Calculated properties

HSE06 hybrid DFT gives digold sulfide (Au₂S) (Pn3̄m) a theoretical least direct gap of 2.97 eV and a density of 9.47 g/cm³. In experiments on it, the density is 11 g/cm³ (cubic, 298 K).
AMSET (r2SCAN's bands fitted to HSE06's, with spin-orbit coupling) predicts that Y₂SiCl₂ (R3̄m) (temperature: 600, bands: hse06, carriers: electrons, doping: 20) has a Seebeck coefficient with 10²⁰ electrons per cm³ at 600 K by AMSET of -268 μV/K, a peak power factor with electrons at 600 K by AMSET of 124.0 μW/(cm K²) and a peak figure of merit with electrons at 600 K for an assumed lattice of 2.10.
r2SCAN meta-GGA gives TiBe (Pm3̄m) a formation energy of -0.16 eV per atom.
r2SCAN+rVV10 gives NaAgSn₂Te₃ (R3m) a volume of 29.8 Å³ per atom.
r2SCAN, averaged at 300 K gives LiBiO₂ (Pmn2₁) a mean hole mass of 0.75 mₑ.
HSE06 hybrid DFT predicts that Cs2VOF5 (Cm) has a theoretical band gap of 4.88 eV.
r2SCAN meta-GGA predicts that rock-salt ytterbium(II) sulfide has a formation energy of -2.46 eV per atom. As measured, it has a formation enthalpy of -97.9 kcal/mol (298 K).
r2SCAN meta-GGA predicts that LaB₂C₂ (P4/mbm) has a density of 5.27 g/cm³, an energy above competing phases of -94 meV/atom, a cohesive energy of 6.83 eV/atom and a states at Fermi level of 0.18 per eV per atom.
the Bethe-Salpeter equation (on r2SCAN's bands) gives Na₂PdBr₄ (C2/m) a binding energy of the lowest singlet exciton by the Bethe-Salpeter equation of 1.666 eV, a height of the first bright exciton above the lowest singlet of 1314 meV, a total oscillator strength of the first bright exciton of 0.26 per nm³, a best-polarised oscillator strength of the first bright exciton of 0.8 per nm³ and a height of the lowest singlet exciton above the lowest triplet of 569.9 meV.
r2SCAN meta-GGA predicts that RbLiBr₂ (Cmc2₁) has a magnetic moment of 0.00 μB per atom.
r2SCAN meta-GGA predicts that TaNiP2 (P63/mmc) has a density of 8.97 g/cm³, a cohesive energy of 5.60 eV/atom and a states at Fermi level of 0.379 per eV per atom.
r2SCAN+rVV10 predicts that Be(SeCN)2 (Fdd2) has a formation energy of 0.00 eV per atom.
r2SCAN meta-GGA predicts that MgSnP2 (Pmc21) has a formation energy of -0.40 eV per atom.
r2SCAN+rVV10 gives stannic selenide (SnSe₂) (P4₂/nmc) a formation energy of -0.38 eV per atom. When SnSe2 (P-3m1) is measured, the formation enthalpy is -124.7 kJ/mol (298 K).
r2SCAN meta-GGA predicts that Sc₃Ru₂In (P4/mmm) has a theoretical band gap of 0.00 eV.
r2SCAN meta-GGA gives Ge4Ir6As4S9 (Cmc21) a theoretical band gap of 1.68 eV.
r2SCAN meta-GGA gives ZrSnF₆ (R3̄) a volume of 20.5 Å³ per atom. In experiments on ZrSnF6 (P2/c), the volume is 13.83 Å³/atom (295 K, diffraction).
r2SCAN meta-GGA gives Ca₂MgPN (Ima2) (remark: without LO-TO splitting) a highest zone-center phonon of 498 cm⁻¹.
r2SCAN, from the optical spectrum predicts that LuNiSi (Pnma) has a plasma energy of the free electrons of 3.70 eV.
r2SCAN+rVV10, harmonic gives RbKPdP2 (Cmcm) (element: Rb) a root-mean-square displacement of Rb along one axis at 298 K by r2SCAN with dispersion forces of 0.166 Å.
HSE06 hybrid DFT gives yttrium oxide hydroxide (YO(OH)) (P2₁/m) a theoretical band gap of 5.81 eV.
r2SCAN meta-GGA gives Ca₂(HF)₂(AsF₆)(HF₂)₂F (P4₃22) a harmonic heat capacity per volume at 298 K by r2SCAN of 2.54 MJ/(m³·K).
GGA-PBEsol gives NbAl3B8 (P6/mmm) a formation energy of -0.20 eV per atom.
r2SCAN+rVV10 gives Cs₂Sn₂BrCl₅ (Pc) a magnetic moment of 0.00 μB per atom.
r2SCAN+rVV10 gives SrCaIBr₃ (P2₁) a density of 4.21 g/cm³, an energy above competing phases of 24 meV/atom and a cohesive energy of 3.91 eV/atom.
r2SCAN+rVV10 gives K₂PtSn₂ (Cmmm) a formation energy of -0.36 eV per atom.
r2SCAN+rVV10 gives AgAsS₂ (C2/c) (remark: without LO-TO splitting) a highest zone-center phonon of 362 cm⁻¹.
r2SCAN+rVV10, for the best-conducting or the mean polarisation gives Tl3TaSe2 (P-6m2) an energy of the lowest plasmon for the best-conducting or the mean polarisation of 10.18 eV.
r2SCAN meta-GGA predicts that K₃ReH₆ (Fm3̄m) has a largest atomic moment of 0.68 μB, a magnetisation of 0.00 T and a lead of parallel spins over the best other order of -135 meV per magnetic atom.
r2SCAN+rVV10, for its lowest face predicts that GaSi₂N₂ (P3̄m1) has a surface energy of 0.19 J/m² and a work function of 4.31 eV.
HSE06 hybrid DFT predicts that K₂PbSnO₃ (R3m) has a formation energy of -1.31 eV per atom.
r2SCAN+rVV10 predicts that LuAg3Sc2S6 (P-31m) has a density of 5.56 g/cm³, an energy above competing phases of 9 meV/atom and a cohesive energy of 4.87 eV/atom.